Within HSE06@PBE, Ca3MgS4 [Pm-3m] is found to have a calculated electronic band gap of 3.1 eV.

In experiments on unstrained NaBr (rock-salt, Fm-3m), the band gap is 7.5 eV (approximate). Within SCAN, NaCl-type sodium bromide (-1.5% biaxial strain parallel to (110), zero out-of-plane strain) is found to have a calculated electronic band gap of 5.1 eV.

Within rev-vdW-DF2, VTa2C3 [P-3m1] (same cell size and shape as ZrTa2C3) is found to have a calculated electronic band gap of 0.0 eV.

When SrSe (Fm-3m) is measured, the band gap is 3.81 eV (single crystal, optical spectra). rock salt strontium selenide [Fm-3m] was studied in GW (G0W0 from PBE), where its calculated electronic band gap equals 3.5 eV.

As measured, KTaO3 (Pm-3m) has a band gap of 3.5 eV (n-type). Within HSE06@PBE, cubic potassium tantalate (+1.5% biaxial strain parallel to (001), zero out-of-plane strain) is found to have a calculated electronic band gap of 3.8 eV.

InAuAgSn [P3m1] was studied in DFT-r2SCAN, where its calculated electronic band gap equals 0.0 eV.

ordered Cd0.5Mg0.5Te [R3m] was studied in DFT-PBE, where its calculated electronic band gap equals 1.2 eV.

Within DFT-HSE06, ordered Sc0.5Al0.5N [P3m1] is found to have a calculated electronic band gap of 4.4 eV.

Within DFT-r2SCAN, NiCuAl2 [P4/mmm] is found to have a calculated electronic band gap of 0.0 eV.

Experiment gives unstrained SiC (3C, F-43m) a band gap of 2.2 eV (bulk). 3C-SiC [F-43m] (+1% biaxial strain in the (110) plane) was studied in HSE06@PBE, where its calculated electronic band gap equals 2.2 eV.

Mg3ZnO4 [Pm-3m] (-1% biaxial strain in the (001) plane) was studied in PBEsol+D3(BJ), where its calculated electronic band gap equals 2.4 eV.

Experiment gives unstrained NbSi2 (phase not stated) a band gap of 0 eV (metallic, no gap). Within PW91, niobium disilicide [P6422] (same cell size and shape as CrSi2) is found to have a calculated electronic band gap of 0.0 eV.

In the lab, ZnS (β, F-43m) at ambient pressure shows a band gap of 3.6 eV (0 K). Within HSE06@PBE, zinc blende ZnS (under 1.5 GPa pressure) is found to have a calculated electronic band gap of 3.5 eV.

When unstrained ZnTe (cubic, F-43m) is measured, the band gap is 2.2 eV (298 K). Within PBE0, ZnTe [F-43m] (-0.5% biaxial strain in the (001) plane) is found to have a calculated electronic band gap of 2.9 eV.

As measured, Mg2Si (Fm-3m) has a band gap of 0.77 eV (extrapolated to 0 K). cubic magnesium silicide was studied in GW (G0W0 from PBE), where its calculated electronic band gap equals 0.6 eV.

When unstrained SnS2 (hexagonal, P-3m1) is measured, the band gap is 2.22 eV (300 K). Within GW (G0W0 from PBEsol), 2H-SnS2 [P-3m1] (-1% biaxial strain in the (0001) plane) is found to have a calculated electronic band gap of 2.0 eV.

Within DFT-PBEsol, ZrCu2Al [Fm-3m] (same cell size and shape as ZrCu2In) is found to have a calculated electronic band gap of 0.0 eV.

As measured, CdTe (P63mc) has a band gap of 1.47 eV (film, UV-Vis absorption). Within PBE0, wurtzite cadmium telluride [P63mc] is found to have a calculated electronic band gap of 2.2 eV.

As measured, Rb (phase not stated) has a band gap of 0 eV (a metal, no gap). Rb [I4/mmm] was studied in rev-vdW-DF2, where its calculated electronic band gap equals 0.0 eV.

As measured, unstrained SiO2 (phase not stated) has a band gap of 9.0 eV (300 K). β-cristobalite silica [I-42d] (biaxially strained by +0.75% in the (001) plane) was studied in DFT-PBE, where its calculated electronic band gap equals 5.9 eV.

Within HSE06@PBE, GaBNP [P3m1] (+1.5% biaxial strain in the (0001) plane) is found to have a calculated electronic band gap of 1.3 eV.

Experimentally, CsInSe2 (phase not stated) has a band gap of 2.81 eV. CsInSe2 [I4/mcm] was studied in DFT-PBEsol, where its calculated electronic band gap equals 1.7 eV.

In the lab, unstrained ZrSi2 (Cmcm) shows a band gap of 0 eV (metallic, no gap). zirconium disilicide [Fddd] (same cell size and shape as TiSi2) was studied in DFT-r2SCAN, where its calculated electronic band gap equals 0.0 eV.

Within HSE06@PBE, rhombohedral lanthanum oxyfluoride is found to have a calculated electronic band gap of 6.6 eV.

Al2PAs [P-4m2] (+4.5% biaxial strain in the (001) plane, other dimensions held) was studied in mBJ, where its calculated electronic band gap equals 2.1 eV.

In experiments on NaI (Fm-3m), the band gap is 5.8 eV. Within DFT-PBEsol, sodium iodide [Fm-3m] is found to have a calculated electronic band gap of 3.6 eV.

Within DFT-PBEsol, MoRuRhAl [P4mm] (same cell size and shape as NbRuRhAl) is found to have a calculated electronic band gap of 0.0 eV.

Within DFT (LDA), Ti2VC2N [I4mm] is found to have a calculated electronic band gap of 0.0 eV.

In the lab, Mg (P63/mmc) shows a band gap of 0 eV (hex, a metal, no gap). Within PW91, hcp Mg [P63/mmc] is found to have a calculated electronic band gap of 0.0 eV.

In the lab, unstrained ScNiSb (F-43m) shows a band gap of 0.38 eV (Arrhenius fit of resistivity). Within DFT-HSE06, ScNiSb [F-43m] (same cell size and shape as LuNiSb) is found to have a calculated electronic band gap of 0.4 eV.

Within r²SCAN+D4, zinc silicon nitride [R3m] (biaxially strained by -0.75% in the (0001) plane) is found to have a calculated electronic band gap of 1.3 eV.

Within DFT-r2SCAN, ScAl2N3 [I-4m2] (uniaxially strained by -1% along [110]) is found to have a calculated electronic band gap of 2.9 eV.